MACE-MPA-0 (machine-learned potential) run on rhombohedral BiRuO3 (space group R3c) finished: average volume per atom = 12.8 A^3/atom
GGA-PBE run on rhombohedral Ba2PCl (space group R-3m), uniaxial strain ∥ [1-100]: +3% finished: average volume per atom = 37.3 A^3/atom [experiment: unstrained Ba2PCl (R-3m): volume 35.15 Å³/atom (diffraction)]
HSE run on tetragonal In2GaAlP4 (space group P-4m2), in the unit cell of In2GaAlAs4 finished: calculated band-gap energy = 1.05 eV [experiment: unstrained Al0.25Ga0.25In0.5P (alloy, F-43m): band gap 2.25 eV (disordered alloy, at direct-indirect crossover composition)]
GGA-PBEsol run on CsCl-type HfCo, in the unit cell of HfRu finished: average DOS within approximately ±0.2 eV of the Fermi level = 0.821 states/eV per atom, avg. Fermi velocity vF = 3.591 10⁵ m/s, degree of spin polarisation around EF = 3.77 %, largest atomic spin magnetic moment = 0.995 Bohr magnetons, intraband plasma frequency ωp (isotropic average) = 4.741 eV, product of resistivity and electron mean free path, averaged over directions = 10.66 10⁻¹⁶ Ω m²
rev-vdW-DF2 run on trigonal Sn2Mo2S7Se (space group P3m1), in the unit cell of Sn2Ge2S7Se finished: average DOS within approximately ±0.4 eV of the Fermi level = 0.473 states/eV per atom
GGA-PBE run on cubic BN (space group F-43m), under biaxial strain of +2% in the (001) plane finished: average volume per atom = 6.1 A^3/atom [experiment: unstrained BN (F-43m): volume 5.91 Å³/atom (diffraction)]
GGA-PBEsol run on trigonal SnGe2Te3 (space group P-3m1), under biaxial strain of +1% in the (0001) plane finished: E_strain = 1.419 meV/atom, mean in-plane stress (negative in compression) = 0.883 GPa
GGA-PBEsol run on monoclinic IrPt3GeSi3 (space group Pm) finished: lattice parameter along the a axis = 5.517 Å, lattice parameter b = 3.616 Å, unit-cell parameter c = 6.001 Å, D_calc = 12.96 g/cm^3, average distance from each atom to its closest neighbor = 2.415 Å, ∠(a, c) of the conventional cell = 90.23 degrees
r²SCAN run on B27 TiSi, uniaxial strain ∥ [010]: +0.8% finished: average volume per atom = 14.8 A^3/atom
r²SCAN run on monoclinic SnPtS4 (space group P2/m), under biaxial strain of -0.75% in the (001) plane finished: calculated band-gap energy = 0.86 eV
rVV10 run on trigonal Ge2SbInTe5 (space group P3m1), P3m1 site ordering, fraction of unlike pairs = 10% finished: average volume per atom = 31.1 A^3/atom
r²SCAN run on rhombohedral LiCo3Al2O8 (space group R3m) finished: magnetization M = 0.00 μB per atom
GGA-PBEsol run on HfZrS2Se2, sheet, -1% biaxial strain in its plane finished: calculated band-gap energy = 0.45 eV
GGA-PBEsol run on orthorhombic Ag3In3Sn2 (space group Pmm2) finished: average DOS within approximately ±0.2 eV of the Fermi level = 0.361 states/eV per atom
optB88-vdW run on orthorhombic ScAlN2 (space group Pna2_1), under biaxial strain of -2.25% in the (100) plane finished: conduction-band effective mass = 1.00 m₀
GGA-PBEsol run on cubic KCaZrTaO6 (space group F-43m) finished: D_calc = 5.593 g/cm^3, average distance from each atom to its closest neighbor = 2.165 Å, lattice parameter along the a axis = 8.099 Å, average distance from the Ta site to its 6 nearest neighbors = 1.979 Å
PET-MAD-S 1.6 (machine-learned potential) run on SnGeTiSiO8 (space group I-4m2), at 10 GPa finished: average volume per atom = 10.2 A^3/atom
PBE+U run on rhombohedral AuNiF3 (space group R-3) finished: magnetization M = 0.40 μB per atom
AM05 run on monoclinic AgGaSSe (space group Pc), P1 site ordering, fraction of unlike pairs = 50% finished: conduction-band effective mass = 0.08 m₀
DFT-LDA run on lithium niobite (LiNbO2), under biaxial strain of +1% in the (0001) plane finished: harmonic mean of the directional hole effective masses = 0.605 m₀
DFT-LDA run on monoclinic SnPSe3 (space group P2_1/c), uniaxial strain ∥ [100]: -2% finished: average volume per atom = 23.7 A^3/atom [experiment: unstrained SnPSe3 (P21/c): volume 25.25 Å³/atom (diffraction)]
GGA-PBEsol run on monoclinic YGaAl2N4 (space group Pm), in the unit cell of InGaAl2N4 finished: average distance from each atom to its closest neighbor = 1.908 Å, average distance from the Y site to its 4 nearest neighbors = 2.158 Å
PBEsol+D3(BJ) run on NaICl2 (space group R-3m) finished: harmonic mean of the directional hole effective masses = 1.226 m₀
r2SCAN+rVV10 run on monoclinic BiSbSeTe2 (space group Cm) (remark: doubtful: it includes the strain energy of another functional's geometry) finished: heat of formation = -0.23 eV/atom
GFN1-xTB (tight binding) run on rutile (TiO2), under biaxial strain of +1.5% in the (001) plane finished: calculated band-gap energy = 1.53 eV [experiment: unstrained TiO2 (rutile, P42/mnm): band gap 3.03 eV]
GGA-PBE run on orthorhombic Cd2ZnTe3 (space group Cmc2_1) finished: conduction-band effective mass = 0.06 m₀
r²SCAN run on orthorhombic SnSi2Ge3 (space group Imm2), uniaxial strain ∥ [001]: -0.5% finished: calculated band-gap energy = 0.45 eV
GGA-PBEsol run on monoclinic BiScAl2O6 (space group P2_1/c) finished: heat of formation = -2.53 eV/atom
DFT-LDA run on CdTeMoO6, free-standing 2D crystal, biaxial strain ε∥ = +1.5% finished: electron affinity χ = 4.91 eV
r²SCAN run on monoclinic PdCu5Sn2 (space group Pm) finished: average DOS within approximately ±0.2 eV of the Fermi level = 0.291 states/eV per atom
optB88-vdW run on γ-GaSe finished: average volume per atom = 26.0 A^3/atom [experiment: GaSe (P63/mmc): volume 24.13 Å³/atom (diffraction)]
GGA-PBE run on rock-salt YN (space group Fm-3m) finished: average volume per atom = 14.8 A^3/atom [experiment: volume 14.50 Å³/atom (diffraction)]